| Formula | Symmetry | Functional | Atomic volume [Å3/atom] | expt. |
|---|---|---|---|---|
| beryllium | P6₃/mmc | vdW-DF | 7.9 | volume 8.11 Å³/atom (diffraction) |